Computed values

orthorhombic Cr₂KF₇ (No. 65); DFT-r2SCAN (remark: not the ground state); net magnetization: 0.60 μ_B/atom
monoclinic Pb₂Se₃ (No. 15); GFN1-xTB (tight binding) (remark: doubtful: it relaxed to a cell whose proportions differ from the given one's by over 8%); mean atomic volume: 25.6 A^3/atom
L10 RhTi, uniaxially strained by -1.5% along [001]; HSE12s; theoretical E_gap: 0.00 eV [expt.: unstrained RhTi (phase not stated): band gap 0 eV (a metal, no gap)]
monoclinic AuNaCaGeS₄ (No. 5), -4.5% equibiaxial strain in (010); sX-LDA; theoretical E_gap: 2.22 eV
Ni3Sn-type InNi₃, uniaxially strained by -0.8% along [0001]; HSEsol; theoretical E_gap: 0.00 eV [expt.: unstrained InNi3 (P63/mmc): band gap 0 eV (a metal, no gap)]
ZnSe, zinc-blende starting geometry; RPA@r²SCAN; formation enthalpy: -0.90 eV per atom [expt.: formation enthalpy -163 kJ/mol (298 K)]
tetragonal NiCu₂Ir (No. 139); N12; net magnetization: 0.13 μ_B/atom
Na2TaBiS6 (R-3); DFT-r2SCAN; theoretical E_gap: 0.00 eV
hexagonal SnFe₃ (No. 194), +1% equibiaxial strain in (101̄0); PBEsol+SOC; net magnetization: 1.65 μ_B/atom [expt.: SnFe3 (P63/mmc): net moment 1.7 μB/atom (at 2 K, by SQUID magnetometry, on a single crystal)]
cubic Cr (No. 225); PBEsol+DMFT; largest screened d-shell local moment in the paramagnetic phase: 0.420 μ_B; maximum instantaneous local moment of a d shell: 2.045 μ_B; effective mass enhancement: 1.413
ZnSnBi2 (Pmmn), -2% uniaxial strain along [001]; DFT-r2SCAN; average DOS within approximately ±0.2 eV of the Fermi level: 0.447 states/eV per atom; strain energy: 1.658 meV/atom; uniaxial stress (tension positive): -0.933 GPa
orthorhombic Nb₅Sb (No. 65); DFT-r2SCAN; mean atomic volume: 18.5 A^3/atom
orthorhombic Pt₅PdB₂ (No. 71), cell parameters taken from PdNi₅B₂; DFT-r2SCAN; incompressibility: 831 GPa
BiAsS3 (R3m); r²SCAN+D3(BJ) (remark: doubtful: two programs disagree under rVV10); direction-averaged hole mass mh (harmonic mean): 0.617 mₑ
C14 Co₂Ta (No. 194), -0.5% equibiaxial strain in (0001); PET-OMat-S (machine-learned potential); strain energy: 0.837 meV/atom; average in-plane stress (σxx + σyy)/2 (tensile > 0): -2.146 GPa
Ba2InO3F (P4/nmm); DFT-PBEsol; formation enthalpy: -2.58 eV per atom